{"compound": "Gd1 Ge1 Ir1", "space_group": "Pnma, #62", "method": "DFT-r2SCAN", "largest atomic moment [μB]": 7.07, "magnetisation [T]": 0.00, "size of the spin polarisation at Fermi level [%]": 0.0, "lead of parallel spins over the best other order [meV per magnetic atom]": -4}
{"compound": "Ge1 Mn1 Zn1", "space_group": "P4/nmm, #129", "method": "DFT-r2SCAN", "remark": "the magnetic order is undecided", "largest atomic moment [μB]": 3.35, "magnetisation [T]": 0.00, "size of the spin polarisation at Fermi level [%]": 0.0, "lead of parallel spins over the best other order [meV per magnetic atom]": -2}
{"compound": "Cl6 Re1 V1", "space_group": "Fm-3m, #225", "method": "r2SCAN+rVV10", "largest atomic moment [μB]": 2.34, "magnetisation [T]": 0.00, "lead of parallel spins over the best other order [meV per magnetic atom]": -210}
{"compound": "Cl6 Mn2 V1", "space_group": "P-31m, #162", "method": "DFT-PBE", "largest atomic moment [μB]": 4.32, "magnetisation [T]": 0.35, "lead of parallel spins over the best other order [meV per magnetic atom]": -59}
{"compound": "URh2Si2", "space_group": "I4/mmm", "experiment": "ordered moment 2 μB (ThCr2Si2 type, for U)", "method": "DFT-r2SCAN", "largest atomic moment [μB]": 2.32, "magnetisation [T]": 0.00, "size of the spin polarisation at Fermi level [%]": 0.0, "lead of parallel spins over the best other order [meV per magnetic atom]": -108}
{"compound": "sodium ozonide", "space_group": "Imm2, #44", "method": "DFT-PBE", "largest atomic moment [μB]": 0.27, "magnetisation [T]": 0.00, "lead of parallel spins over the best other order [meV per magnetic atom]": -6}
{"compound": "Cr2 Lu1 Si2", "space_group": "I4/mmm, #139", "method": "DFT-r2SCAN", "largest atomic moment [μB]": 2.73, "magnetisation [T]": 0.00, "size of the spin polarisation at Fermi level [%]": 0.0, "lead of parallel spins over the best other order [meV per magnetic atom]": -439}
{"compound": "Fe2 Mo1 O6", "space_group": "P42/mnm, #136", "method": "r2SCAN+U", "largest atomic moment [μB]": 3.97, "magnetisation [T]": 0.00, "lead of parallel spins over the best other order [meV per magnetic atom]": -100}
{"compound": "AuBe5-type ZrNi5", "method": "DFT-PBE", "largest atomic moment [μB]": 0.28, "magnetisation [T]": 0.09, "size of the spin polarisation at Fermi level [%]": 28, "lead of parallel spins over the best other order [meV per magnetic atom]": 5}
{"compound": "Fe2 Ge2 Hf1", "space_group": "I4/mmm, #139", "method": "DFT-r2SCAN", "largest atomic moment [μB]": 2.70, "magnetisation [T]": 0.00, "size of the spin polarisation at Fermi level [%]": 0.0, "lead of parallel spins over the best other order [meV per magnetic atom]": -5.4}
{"compound": "Np1 P1 S1", "space_group": "P21/m, #11", "method": "DFT-r2SCAN", "largest atomic moment [μB]": 3.56, "size of the spin polarisation at Fermi level [%]": 56}
{"compound": "F3 Fr1 Mn1", "space_group": "P63/mmc, #194", "method": "DFT-r2SCAN", "largest atomic moment [μB]": 4.20, "magnetisation [T]": 0.00, "lead of parallel spins over the best other order [meV per magnetic atom]": -35}
{"compound": "O6 Pd1 Sb2", "space_group": "P-31m, #162", "method": "DFT-r2SCAN", "largest atomic moment [μB]": 1.38}
{"compound": "Cr1 F4 Sr1", "space_group": "I4/mcm, #140", "method": "r2SCAN+rVV10", "remark": "the magnetic order is undecided", "largest atomic moment [μB]": 3.03, "magnetisation [T]": 0.54, "lead of parallel spins over the best other order [meV per magnetic atom]": 0.0}
{"compound": "Co1 S1 Se1", "space_group": "Pmn21, #31", "method": "DFT-r2SCAN", "largest atomic moment [μB]": 1.09, "magnetisation [T]": 0.24, "size of the spin polarisation at Fermi level [%]": 100, "lead of parallel spins over the best other order [meV per magnetic atom]": 53}
{"compound": "Co1 Fe2 O6 Tc1", "space_group": "Pna21, #33", "method": "r2SCAN+U", "largest atomic moment [μB]": 3.79, "magnetisation [T]": 0.43, "lead of parallel spins over the best other order [meV per magnetic atom]": -224}
{"compound": "Ba2CuTcO5", "space_group": "Pmmm", "method": "r2SCAN+rVV10", "largest atomic moment [μB]": 1.47, "magnetisation [T]": 0.00, "size of the spin polarisation at Fermi level [%]": 0.0, "lead of parallel spins over the best other order [meV per magnetic atom]": -268}
{"compound": "Cu2 Ni3 O8", "space_group": "C2/m, #12", "method": "DFT-r2SCAN", "largest atomic moment [μB]": 0.58, "magnetisation [T]": 0.00, "lead of parallel spins over the best other order [meV per magnetic atom]": -52}
{"compound": "Cu1 H4 Mn2 O10 Sn2", "space_group": "P21/c, #14", "method": "PBE0", "largest atomic moment [μB]": 3.31, "magnetisation [T]": 0.00}
{"compound": "NiHPO4·H2O", "space_group": "Cmc21, #36", "method": "r2SCAN+U", "largest atomic moment [μB]": 1.72, "magnetisation [T]": 0.00, "lead of parallel spins over the best other order [meV per magnetic atom]": -4}
{"compound": "LiMgPdSn-type CrFeCoGa", "experiment": "saturation moment per atom 0.5175 μB (cubic quaternary Heusler, LiMgPdSn type, 8 K, magnetisation isotherm)", "method": "DFT-r2SCAN", "largest atomic moment [μB]": 2.43, "magnetisation [T]": 0.48, "size of the spin polarisation at Fermi level [%]": 71, "lead of parallel spins over the best other order [meV per magnetic atom]": -168}
{"compound": "Co2 Cu1 Pd1 Pt4", "space_group": "P4mm, #99", "method": "DFT-r2SCAN", "remark": "the magnetic order is undecided", "largest atomic moment [μB]": 2.25, "magnetisation [T]": 0.59, "size of the spin polarisation at Fermi level [%]": 49, "lead of parallel spins over the best other order [meV per magnetic atom]": 3}
{"compound": "Co2 Ni3 Zn5", "space_group": "P4mm, #99", "method": "DFT-r2SCAN", "remark": "the magnetic order is undecided", "largest atomic moment [μB]": 1.81, "magnetisation [T]": 0.00, "size of the spin polarisation at Fermi level [%]": 0.0, "lead of parallel spins over the best other order [meV per magnetic atom]": -1}
{"compound": "Co1 Cu1 F6 Mn1", "space_group": "P42nm, #102", "method": "r2SCAN+U", "largest atomic moment [μB]": 4.16, "magnetisation [T]": 0.00, "lead of parallel spins over the best other order [meV per magnetic atom]": -40.2}
{"compound": "Fe6 P1 Si2", "space_group": "P-62m, #189", "method": "DFT-r2SCAN", "largest atomic moment [μB]": 2.46, "magnetisation [T]": 1.38, "size of the spin polarisation at Fermi level [%]": 63}
{"compound": "Fe4 Te5 Tl1", "space_group": "Pmm2, #25", "method": "DFT-r2SCAN", "largest atomic moment [μB]": 2.90, "magnetisation [T]": 0.00, "size of the spin polarisation at Fermi level [%]": 0.0, "lead of parallel spins over the best other order [meV per magnetic atom]": -24.9}
{"compound": "NaSr2GdTe4", "space_group": "I4/mmm", "method": "DFT-r2SCAN", "largest atomic moment [μB]": 7.03, "magnetisation [T]": 0.00, "lead of parallel spins over the best other order [meV per magnetic atom]": -5}
{"compound": "Cr1 Ga1 S3", "space_group": "C2/m, #12", "method": "DFT-PBE", "largest atomic moment [μB]": 2.61, "magnetisation [T]": 0.00, "lead of parallel spins over the best other order [meV per magnetic atom]": -13}
{"compound": "K1 Sb1 V1", "space_group": "P4/nmm, #129", "method": "DFT-r2SCAN", "remark": "the magnetic order is undecided", "largest atomic moment [μB]": 2.68, "magnetisation [T]": 0.39, "size of the spin polarisation at Fermi level [%]": 100, "lead of parallel spins over the best other order [meV per magnetic atom]": 1}
{"compound": "LaMoO3", "space_group": "Pnma", "method": "DFT-r2SCAN", "largest atomic moment [μB]": 1.46, "magnetisation [T]": 0.00, "lead of parallel spins over the best other order [meV per magnetic atom]": -213}
{"compound": "Ba1 In1 Zn1", "space_group": "P63/mmc, #194", "method": "DFT-r2SCAN", "largest atomic moment [μB]": 0.09, "magnetisation [T]": 0.07, "size of the spin polarisation at Fermi level [%]": 27, "lead of parallel spins over the best other order [meV per magnetic atom]": 25}
{"compound": "Ni1 Os1 Sb4", "space_group": "P2/m, #10", "method": "DFT-r2SCAN", "remark": "the magnetic order is undecided", "largest atomic moment [μB]": 0.38, "magnetisation [T]": 0.00, "size of the spin polarisation at Fermi level [%]": 0.0, "lead of parallel spins over the best other order [meV per magnetic atom]": -1}